| compound | space group | system | functional | remark | result | experiment |
|---|---|---|---|---|---|---|
| HfTiSe4 | C2/m | - | r2SCAN+rVV10 | - | E_form -1.42 eV atom⁻¹ | - |
| NaCl-type gallium(III) nitride | - | (001) face, 8.4 Å film | PBEsol+D3 | - | theoretical VBM–CBM gap 0.21 eV | bulk GaN (P63mc): band gap 3.39 eV (300 K) |
| CuAlTe2 | R3m | neutral Cu interstitial, 28-atom cell | LDA | - | average DOS within approximately ±0.4 eV of the Fermi level 0.159 states/eV per atom | - |
| hexagonal CuNi | P-6m2 | Fe-on-Ni substitution, 1 in 18 | GGA-PBE | doubtful | average DOS within approximately ±0.4 eV of the Fermi level 0.935 states/eV per atom; degree of spin polarisation around EF -26.40 % | - |
| rhombohedral Al2NP | R-3m | - | GGA-PBE | - | average DOS within approximately ±0.4 eV of the Fermi level 0.203 states/eV per atom | - |
| Pt | Fm-3m | - | GGA-PBE | - | atomic volume 15.6 A^3/atom | volume 15.09 Å³/atom (diffraction) |
| trigonal Ge2SbScTe5 | P3m1 | neutral antisite Ge on the Te sublattice (next to 6 Ge), 36-atom cell | LDA | - | theoretical widest band gap in the vicinity of the Fermi level 0.338 eV; theoretical highest occupied to lowest unoccupied eigenvalue gap 0.000 eV | - |
| orthorhombic Al8Cu3Ru | C222 | Li-on-Cu substitution (site 2 of 3), 1 in 9 | SevenNet-l3i5 (machine-learned potential) | - | ΔE_sub 0.56 eV | - |
| KFeSe2 | C2 | neutral Fe vacancy, 32-atom cell | GGA-PBEsol | - | total spin moment per cell 2 μ_B; largest atomic spin magnetic moment 2.624 μ_B | - |
| trigonal PbSb4Te7 | P-3m1 | neutral Sb vacancy (site 2 of 2), 36-atom cell, from the pure elements | r²SCAN | doubtful: it includes the strain energy of another functional's geometry | formation enthalpy 1.91 eV | - |
| cubic InLi | Pm-3m | - | LDA | - | average DOS within approximately ±0.4 eV of the Fermi level 0.288 states/eV per atom | - |
| corundum-type Ti2O3 | R-3c | - | GGA-PBE | - | a 5.101 Å; lattice constant c 14.01 Å; D_calc 4.538 g/cc; average nearest-neighbor distance 2.021 Å; average distance between Ti and its 6 nearest neighbours 2.049 Å | a = 5.148, c = 13.63 Å (corundum type), density 4.5868 g/cm³ (298 K) |